Computed values

monoclinic CaMg(PO4)F (C2/c)
functional: r2SCAN meta-GGA
static dielectric constant κ: 13.3

L12 TiIr3
functional: phonons alone in PBEsol, at 300 K
electron λ_mfp(300 K): 8.1 nm

Yb2Ag7 (Cmcm)
functional: r2SCAN meta-GGA
ΔH_f: -0.23 eV/atom

hexagonal Ba2AlSi3 (P-6m2)
functional: r2SCAN meta-GGA
magnetic moment per atom: 0.00 μB per atom

2H-PbI2, carriers: electrons
functional: full matrix elements in PBEsol, on HSE06's bands
mobility of electrons from a full-matrix-element calculation: 50 cm²/Vs

tetragonal LaAsO4 (I41/a)
functional: HSE06 hybrid DFT
ΔH_f: -2.48 eV/atom
experimental value: LaAsO4 (P21/c): formation enthalpy -1556.9 kJ/mol (298 K)

cubic LiRhGa2 (Fm-3m)
functional: anisotropic Eliashberg theory in PBEsol
superconducting critical temperature T_c (anisotropic Migdal–Eliashberg): 3.7 K
experimental value: superconducting temperature 2.4 K (by heat capacity and magnetic susceptibility, on a polycrystal)

rhombohedral Pd3AuTl2Se (R-3m)
functional: r2SCAN+rVV10
theoretical bandgap: 0.00 eV